Simulation summary

Fe3Ni5Pt4 [Pmmm], uniaxial [001] strain of -1.2% | PBEsol | electronic DOS in a window of about ±0.4 eV centered on the Fermi energy 0.952 states/eV per atom | spin polarisation near the Fermi level -49.61 % | highest spin magnetic moment among all atomic sites 2.993 Bohr magnetons | total energy per atom referenced to zero strain 1.094 meV/atom | uniaxial stress (+ tensile, − compressive) -2.272 GPa
Co2NiSi6 [Fmmm] | PBEsol | electronic DOS in a window of about ±0.4 eV centered on the Fermi energy 0.263 states/eV per atom
HfZrCN [Pm], +2% uniaxial strain along [010] | LDA | electronic DOS in a window of about ±0.4 eV centered on the Fermi energy 0.244 states/eV per atom
Ge3Si2C7 [Cm] | GFN1-xTB (tight binding) | electronic DOS in a window of about ±0.4 eV centered on the Fermi energy 0.186 states/eV per atom
AlC3Ti2W2 [P3m1], +0.5% (0001) biaxial strain | SCAN | electronic DOS in a window of about ±0.4 eV centered on the Fermi energy 0.277 states/eV per atom
MoReS2Se2 [Pm], -2.4% (001) biaxial strain | PBE+D3(BJ) | electronic DOS in a window of about ±0.4 eV centered on the Fermi energy 0.176 states/eV per atom | total energy per atom referenced to zero strain 16.12 meV/atom | mean in-plane normal stress in the tension-positive convention -5.938 GPa
Cu3InO7Sr2 [Pmmm], P = 2 GPa | r2SCAN | electronic DOS in a window of about ±0.4 eV centered on the Fermi energy 0.205 states/eV per atom
hexagonal Mn5Si3 [P6_3/mcm] | PBEsol | electronic DOS in a window of about ±0.4 eV centered on the Fermi energy 0.942 states/eV per atom | spin polarisation near the Fermi level 0.04 % | highest spin magnetic moment among all atomic sites 2.656 Bohr magnetons; vs lab value: ordered moment 2.3 μB (for Mn, the largest of the sites' moments)
B2NSb [P3m1] | LAK | electronic DOS in a window of about ±0.4 eV centered on the Fermi energy 0.207 states/eV per atom
Al13Os4 [C2/m], +1.5% uniaxial strain along [100] | PBE | electronic DOS in a window of about ±0.4 eV centered on the Fermi energy 0.249 states/eV per atom | total energy per atom referenced to zero strain 2.249 meV/atom | uniaxial stress (+ tensile, − compressive) 3.031 GPa
NbReS2Te2 [Pm] | r2SCAN+rVV10 | electronic DOS in a window of about ±0.4 eV centered on the Fermi energy 0.420 states/eV per atom
AsBaNiO6Sr [I-4m2] | PBE (remark: doubtful) | electronic DOS in a window of about ±0.4 eV centered on the Fermi energy 0.390 states/eV per atom